Computed values

When Ge₂SSe₂Te (P3m1, trigonal) is calculated with rVV10 (remark: without LO-TO splitting), the highest Γ-point phonon frequency is 319 cm^-1. When Hg₂SnGeAs₃P (P1, triclinic) is calculated with r2SCAN meta-GGA, the average distance between As and its 4 nearest neighbours is 2.600 Å. When RuCuGa2 (P4/mmm) is calculated with PET-MAD-S 1.6 (machine-learned potential), the B0 is 154 GPa. When NaAgF₆ (R3̄, rhombohedral) is calculated with v2-sregTM (remark: doubtful), the directionally averaged hole effective mass (harmonic mean) is 3.927 mₑ. When GaAlNAs (P3m1) (at 3 GPa) is calculated with HSE06 hybrid DFT, the D(E) averaged from about 0.2 eV below to about 0.2 eV above EF is 0.091 states/eV per atom. When Ga₃Al₂N₅ (Imm2, orthorhombic) is calculated with DFT (PBEsol), the average volume per atom is 11.0 Å^3/atom. We ran r2SCAN meta-GGA on NaSnCl₃ (Cmc2₁, orthorhombic) and found that its computed bandgap is 2.90 eV. We ran HSE06 hybrid DFT on Mo₂Si₃C₅ (R3m, rhombohedral) (under biaxial strain of -1% in the (0001) plane) and found that its D(E) averaged from about 0.2 eV below to about 0.2 eV above EF is 0.278 states/eV per atom, its strain energy per atom is 3.398 meV atom⁻¹ and its average in-plane stress (σxx + σyy)/2 (tensile > 0) is -4.853 GPa. We ran DFT (PBEsol) on MgBi₂ (I4₁22, tetragonal) and found that its average volume per atom is 32.5 Å^3/atom. When SrFe₂O₆ (P3̄1m, trigonal) is calculated with r2SCAN meta-GGA (remark: not the ground state), the calculated density is 4.422 g/cm³, the mean nearest-neighbour distance is 1.909 Å, the lattice constant a is 4.862 Å, the c-axis lattice parameter is 5.417 Å and the average distance between Fe and its 6 nearest neighbours is 1.835 Å. When CdSe (R3m, rhombohedral) (-1% [11̄00] uniaxial strain) is calculated with Stillinger-Weber (force field), the lowest ω_opt(Γ) (< 0 if imaginary) is 40.99 cm^-1. We ran MACE-MPA-0+D3(BJ) (machine-learned potential) on Te3Se5O18 (R3) and found that its ΔEf is -0.88 eV/atom. We ran DFT (PBEsol) on Zr2AgIn (Pmm2) (remark: without LO-TO splitting) and found that its highest Γ-point phonon frequency is 204 cm^-1. When 2H-Si (under biaxial strain of -1% in the (112̄0) plane) is calculated with DFT-LDA (remark: without LO-TO splitting), the highest Γ-point phonon frequency is 514 cm^-1. When unstrained Si (4-layer polytype, P63/mmc) is measured, the highest zone-centre phonon is 516 cm⁻¹ (powder, Raman at room temperature). We ran DFT-LDA on InAl2GaO6 (Cm) and found that its directionally averaged hole effective mass (harmonic mean) is 2.224 mₑ. We ran TM on Zr₄AlGa (I422, tetragonal) (remark: doubtful: it includes the strain energy of another functional's geometry) and found that its ΔEf is -0.45 eV/atom. When Sr₂Ni₃P₄ (P4̄m2, tetragonal) is calculated with PET-OMat-S (machine-learned potential), the lowest ω_opt(Γ) (< 0 if imaginary) is 99.76 cm^-1. When LaGaAl (P6̄m2, hexagonal) is calculated with DFT-LDA, the average volume per atom is 23.2 Å^3/atom. We ran r²SCAN+D3(BJ) on Mg2Zn3Se4Te (R3m) (-3.6% uniaxial strain along [1-100]) and found that its computed bandgap is 0.94 eV. When BaSrNb₂O₆ (Fm3̄m, cubic) (at 7.5 gigapascals) is calculated with AM05 (remark: without LO-TO splitting), the highest Γ-point phonon frequency is 786 cm^-1. We ran HSE12s on TiCu₃In₂ (P4/mmm, tetragonal) and found that its computed bandgap is 0.00 eV. When YGaF₆ (Fm3̄m, cubic) is calculated with DFT-LDA, the mean clamped-ion dielectric constant is 2.067, the orientationally averaged refractive index in the long-wavelength limit is 1.438 and the birefringence Δn (ne − no) is 0.000. When W2MoGeC4 (P3m1) (+1% biaxial strain in the (11-20) plane, other dimensions held) is calculated with HSE03, the computed bandgap is 0.00 eV. We ran GAM on Ba₂AuBi (Fm3̄m, cubic) and found that its computed bandgap is 0.27 eV. We ran DFT (PBEsol) on Hf₃BN (R3m, rhombohedral) and found that its bulk resistivity at room temperature is 41.7 micro-ohm cm. When ZnSnN₂ (R3̄m, rhombohedral) is calculated with DFT (PBEsol), the computed direct gap Eg,dir is 0.737 eV. We ran LDA+SOC on SrZrPd₂ (P4/mmm, tetragonal) and found that its D(E) averaged from about 0.2 eV below to about 0.2 eV above EF is 0.634 states/eV per atom and its avg. Fermi velocity vF is 4.068 10⁵ m/s. We ran DFT (PBEsol) on VMn₃In₂C₂ (P3m1, trigonal) and found that its transverse elastic wave velocity in the polycrystal is 3.413 km/s and its Debye temperature from elastic constants is 487.8 K. When BeHg₄Se₅ (I4̄, tetragonal) is calculated with r2SCAN meta-GGA, the lowest ω_opt(Γ) (< 0 if imaginary) is 22.97 cm^-1. When TlSiS₃ (P3̄1m, trigonal) is calculated with DFT-LDA, the computed bandgap is 0.16 eV. When MnCr₂Se₄ (P1̄, triclinic) ((001) in-plane biaxial strain of -3%, no out-of-plane cell relaxation) is calculated with r2SCAN meta-GGA (remark: doubtful), the magnetic moment per atom is 0.00 μB per atom. We ran DFT (PBEsol) on Hf₂Pt₂TlSb (I4̄2d, tetragonal) and found that its directionally averaged hole effective mass (harmonic mean) is 0.370 mₑ, its G_VRH is 61.86 GPa, its E_VRH is 162.9 GPa, its elastic constant C11 is 216.4 GPa and its elastic constant C12 is 113.5 GPa.